{"formula": "CaO6Ta2", "sg": "P-31m, No. 162", "xc": "r2SCAN", "remark": "without LO-TO splitting", "highest Γ-point phonon frequency [cm-1]": 760}
{"formula": "O7STe2", "sg": "Pmn2_1, No. 31", "xc": "r²SCAN+rVV10", "remark": "with a line 90% as strong at 1176 cm⁻¹", "strongest IR peak position (770–1250 cm⁻¹) [cm-1]": 1044}
{"formula": "AuRa2Tl", "sg": "Pmma, No. 51", "xc": "PBEsol", "average volume per atom [A^3/atom]": 37.6}
{"formula": "AuGeY", "sg": "P6_3mc, No. 186", "xc": "r2SCAN", "r.m.s. velocity on the Fermi surface [10⁵ m/s]": 2.83}
{"formula": "Br3Sb", "sg": "R3c, No. 161", "xc": "r²SCAN+D3", "average volume per atom [A^3/atom]": 36.0, "expt.": "Br3Sb (P212121): volume 34.39 Å³/atom (diffraction)"}
{"formula": "InGa2Se3", "sg": "Cm", "xc": "r²SCAN+rVV10 with independent particles and HSE06's gap", "ε∞ (IPA)": 7.35, "spread in the absorption edge across light polarizations [eV]": 1.23, "maximum theoretical power conversion efficiency (PCE) of a solar absorber layer 500 nm thick [%]": 23.6, "α(589 nm) [per μm]": 1.58}
{"formula": "MgZnTe2", "sg": "Pmn21", "xc": "r²SCAN+rVV10", "average volume per atom [A^3/atom]": 30.7}
{"formula": "Au3HgSr2", "sg": "Cm, No. 8", "xc": "r2SCAN", "ΔEf [eV/atom]": -0.73}
{"formula": "Ac2AgPd5", "sg": "I4/mmm, No. 139", "xc": "r2SCAN", "average volume per atom [A^3/atom]": 20.2}
{"formula": "SrNdBi6", "sg": "Fm-3m", "xc": "r²SCAN+rVV10", "average volume per atom [A^3/atom]": 30.9}
{"formula": "InNaPb6", "sg": "Fm-3m, No. 225", "xc": "r2SCAN", "ρ_calc [g/cc]": 9.62, "E_compound − E_competing phases [meV/atom]": 13, "cohesive energy Ec [eV/atom]": 2.62, "D(EF) [per eV per atom]": 0.40}
{"formula": "SnTi3", "sg": "Pm-3n, No. 223", "case": "NSP calculation", "xc": "r2SCAN", "ΔEf [eV/atom]": -0.31}